DFT results

Within GLLB-SC, Tl2ZrF6 in P-3m1 ((0001)-plane biaxial strain: +3%, cell clamped out of plane) is found to have a calculated band gap of 8.1 eV.

HfAlSi in P-62m was studied in LDA, where its calculated band gap equals 0.0 eV.

ZrTiNi6 in Cmmm was studied in r²SCAN, where its calculated band gap equals 0.0 eV.

Within LDA, MgZnO2 in P4/mmm ((1,1) superlattice) is found to have a calculated band gap of 1.6 eV. In the lab, MgZnO2 (alloy, P63mc) shows a band gap of 4.5 eV (film).

ZrGe2O6 in P-31m was studied in HSE, where its calculated band gap equals 5.4 eV.

Within HSE, orthorhombic tridymite (SiO2) in C2221 (biaxially strained by +0.5% in the (001) plane) is found to have a calculated band gap of 7.4 eV. Experiment gives unstrained SiO2 (amorphous, fused silica) a band gap of 9.0 eV (298 K).

Within HSE, BaCuBSe3 in C2/m (pressurized to 4 GPa) is found to have a calculated band gap of 1.5 eV.

Within HSE, Na2Mg2PAs in P4mm is found to have a calculated band gap of 2.1 eV.

N in Cmcm (uniaxial [010] strain of +1.5%) was studied in LDA, where its calculated band gap equals 7.1 eV. When N2 (Pa-3) is measured, the optical gap is 8.5 eV (film, 6 K, VUV absorption).

B2PAs in P-4m2 (biaxially strained by -0.75% in the (100) plane) was studied in optB86b-vdW, where its calculated band gap equals 1.0 eV.

Within HSEsol, Ir2Cu2Pd in C2/m is found to have a calculated band gap of 0.0 eV.

Within DD-r²SCANH, Cu2CdSiS4 in Pmn21 (pressurized to 7.5 GPa) is found to have a calculated band gap of 2.8 eV. When Cu2CdSiS4 (wurtz-stannite, Pmn21) at ambient pressure is measured, the band gap is 2.45 eV (300 K, indirect).

Within LDA, CsRb3Na4Se2Te2 in I4mm is found to have a calculated band gap of 1.7 eV.

Within HSEsol, PtIn4 in Pm-3m is found to have a calculated band gap of 0.0 eV.

Within HSE, AgTi4 in I4/mmm ([100]–[001] shear strain: +4.5%) is found to have a calculated band gap of 0.0 eV.

Within DD-RSH-CAM, MgCdSSe in R3m is found to have a calculated band gap of 2.8 eV.